{"formula": "cubic LiAg7", "sg": "Fm-3m", "xc": "GFN1-xTB (tight binding)", "remark": "without LO-TO splitting", "top optical phonon [cm⁻¹]": 210}
{"formula": "half-Heusler HfNiSi", "case": "at 8 GPa", "xc": "PBEsol", "remark": "without LO-TO splitting", "top optical phonon [cm⁻¹]": 335}
{"formula": "NaHg2", "sg": "Fd-3m", "xc": "PET-OMAD-S (machine-learned potential)", "remark": "without LO-TO splitting", "top optical phonon [cm⁻¹]": 137}
{"formula": "zinc-blende ZnSe", "sg": "F-43m", "case": "at 0.5 GPa", "xc": "PBEsol", "remark": "without LO-TO splitting", "top optical phonon [cm⁻¹]": 214, "measured": "ZnSe (zincblende, F-43m) at ambient pressure: highest zone-centre phonon 207 cm⁻¹ (Raman scattering)"}